GGA-PBE run on zinc-blende Sn0.5Ge0.5 finished: unit cell dimension a = 6.210 Å, ρ_calc = 5.306 g/cm^3, ⟨dNN⟩ = 2.689 Å, d_min (non-H atoms only) = 2.689 Å
GGA-PBEsol run on WCoSi4 (P4/mmm) finished: unit cell dimension a = 3.528 Å, lattice parameter c = 6.732 Å
r²SCAN run on MoAlB MAB phase finished: unit cell dimension a = 3.203 Å, unit-cell edge length b = 13.98 Å, lattice parameter c = 3.098 Å [experiment: a = 3.21, b = 13.98, c = 3.1 Å (polycrystal, XRD, on the paper's own axes)]
DFT-LDA run on Bi3SbS2Te4 (Cm) finished: unit cell dimension a = 19.42 Å, unit-cell edge length b = 4.195 Å, lattice parameter c = 7.254 Å, ρ_calc = 7.514 g/cm^3, ⟨dNN⟩ = 2.880 Å, conventional-cell β = 98.20 deg
GGA-PBE run on InGaO3 (R-3) finished: unit cell dimension a = 5.298 Å, lattice parameter c = 14.30 Å, ρ_calc = 6.666 g/cm^3, ⟨dNN⟩ = 2.010 Å, minimum atomic pair distance r_min = 1.980 Å
r²SCAN run on YAlO3 (R32), Sn replacing Al, 1/8 substitution finished: unit cell dimension a = 5.414 Å, lattice parameter c = 13.76 Å, ⟨dNN⟩ (dopant site, 6-fold coordination) = 2.223 Å, change in average atomic volume = 2.385 %
rev-vdW-DF2 run on CrSeTe (P3m1) finished: unit cell dimension a = 3.604 Å, lattice parameter c = 6.032 Å
r²SCAN run on ordered AlAs0.25Sb0.75 (Amm2), Cd replacing Al (next to 4 Sb), 1/16 substitution finished: unit cell dimension a = 4.260 Å, unit-cell edge length b = 8.617 Å, lattice parameter c = 12.21 Å, ⟨dNN⟩ (dopant site, 4-fold coordination) = 2.751 Å, change in average atomic volume = 0.749 %
GGA-PBEsol run on 24R-SiC (R3m), N replacing C (site 7 of 8), 4.17% N-doped finished: unit cell dimension a = 3.077 Å, lattice parameter c = 60.31 Å, ⟨dNN⟩ (dopant site, 4-fold coordination) = 1.901 Å, change in average atomic volume = -0.501 %
GGA-PBE run on TeSe (C2), I replacing Te (site 2 of 2), 1/18 substitution finished: unit cell dimension a = 13.62 Å, unit-cell edge length b = 4.347 Å, lattice parameter c = 8.025 Å, ⟨dNN⟩ (dopant site, 2-fold coordination) = 3.132 Å, change in average atomic volume = 0.507 %
rev-vdW-DF2 run on TaWS3Te (P3m1) finished: unit cell dimension a = 3.336 Å, lattice parameter c = 12.61 Å
GGA-PBEsol run on α-quartz SiO2 (P3221), B substituting for Si, 11.1% B finished: unit cell dimension a = 4.918 Å, lattice parameter c = 5.369 Å, ⟨dNN⟩ (dopant site, 4-fold coordination) = 1.465 Å, change in average atomic volume = -3.743 %
PBE+D3(BJ) run on RuFeCTe (Pmn21) finished: unit cell dimension a = 2.938 Å, unit-cell edge length b = 8.085 Å, lattice parameter c = 5.246 Å, ρ_calc = 7.902 g/cm^3, ⟨dNN⟩ = 2.174 Å, average spacing between neighboring layers = 8.085 Å
GGA-PBEsol run on anti-K2NiF4-type Ca4P2O finished: unit cell dimension a = 4.458 Å, lattice parameter c = 14.92 Å, ρ_calc = 2.669 g/cm^3, ⟨dNN⟩ = 2.507 Å, minimum atomic pair distance r_min = 2.229 Å [experiment: a = 4.497 Å]
r²SCAN run on W3GeSi5 (Fmm2), In replacing Si (next to 1 Ge, 4 Si and 5 W), 20% In-doped finished: unit cell dimension a = 4.649 Å, unit-cell edge length b = 13.94 Å, lattice parameter c = 8.174 Å, ⟨dNN⟩ (dopant site, 10-fold coordination) = 2.729 Å, change in average atomic volume = 7.546 %
DFT-LDA run on Ru2PS2Br (P21) finished: unit cell dimension a = 5.701 Å, unit-cell edge length b = 5.668 Å, lattice parameter c = 5.752 Å